Formula  Symmetry  Functional  Remark  Maximum local spin moment [Bohr magnetons]  experiment
BaLa2MnS5  #140  r2SCAN meta-GGA  not the ground state  4.115  ordered moment = 4.21 μB (for Mn, at 7 K, by neutron diffraction, on a powder)